Calculated properties

Task: estimate the r2SCAN result for Mn (elemental manganese) (No. 166) (biaxial ε∥ = -1%, (0001) plane).
Answer: volume 10.3 Å³/atom
Experiment gives unstrained Mn (I-43m) a volume of 12.20 Å³/atom (diffraction).

Task: estimate the PBEsol result for BaRh2Sn (No. 166) (uniaxially strained by +1.5% along [0001]).
Answer: volume 24.9 Å³/atom

Task: estimate the MS0 result for Nb10MnRe (No. 139).
Answer: volume 16.9 Å³/atom

Task: estimate the r2SCAN result for Y2ScCu (No. 99).
Answer: volume 25.0 Å³/atom